DFT results

formula, space group, experiment, theory, remark, highest phonon wavenumber at q = 0 (without LO–TO splitting) [cm^-1]
ordered Rb₀.₅Li₀.₅Cl, #63, -, r2SCAN+rVV10, without LO-TO splitting, 392
AgPtRhO4, Imma, -, r2SCAN, without LO-TO splitting, 625
SnB₄S₇, #31, -, r2SCAN, without LO-TO splitting, 773
MnIn₂SnO₆, #146, -, r2SCAN+U, without LO-TO splitting, 621
Cu2Sb, P4/nmm, -, r2SCAN, without LO-TO splitting, 193
CsReF8, P4/nmm, -, r2SCAN, without LO-TO splitting, 682
C₄H₄O₄, #7, -, r2SCAN+rVV10, without LO-TO splitting, 3171
KZn2(BO3)Br2, R32, -, r2SCAN, without LO-TO splitting, 1263
CuGaI3Br, P1, -, r2SCAN+rVV10, without LO-TO splitting, 239
potassium orthonitrate, #62, -, r2SCAN, without LO-TO splitting, 962
K₃Sb(NO₃)₃F₃, #36, -, r2SCAN, has imaginary modes; without LO-TO splitting, 1471
SrMg₂MoN₄, #31, -, r2SCAN, without LO-TO splitting, 896
Fe2P-type dipalladium silicide, -, -, r2SCAN, without LO-TO splitting, 356
SrZrSi₃O₉, #188, -, r2SCAN, without LO-TO splitting, 1114
BaGaAlTe₄, #125, -, r2SCAN+rVV10, without LO-TO splitting, 333
BaP15, P-1, -, r2SCAN+rVV10, without LO-TO splitting, 473
Y2O2Te, I4/mmm, -, r2SCAN, without LO-TO splitting, 516
SrCaFe(PO4)2, P-1, -, r2SCAN+U, without LO-TO splitting, 1138
Sr₅As₃F, #140, -, r2SCAN+rVV10, without LO-TO splitting, 311
SiS2, P21/c, "SiS2 (bulk chain structure of edge-sharing tetrahedra, Ibam): highest zone-centre phonon 630 cm⁻¹ (Raman)", r2SCAN+rVV10, without LO-TO splitting, 603
MgNiF₆, #148, -, r2SCAN+U, without LO-TO splitting, 646
CsCl-type ScAu, -, -, r2SCAN, has imaginary modes; without LO-TO splitting, 143
La3(TeO6)(BO3), P63, -, r2SCAN, without LO-TO splitting, 1302
YPt2B2C, I4/mmm, -, r2SCAN, without LO-TO splitting, 1362